How well do first-principles methods describe NaSm(SeO3)(SeO4) (P21/c)?

Volume
- calculated, r²SCAN: 13.8 Å³/atom
- expt.: 13.85 Å³/atom (diffraction)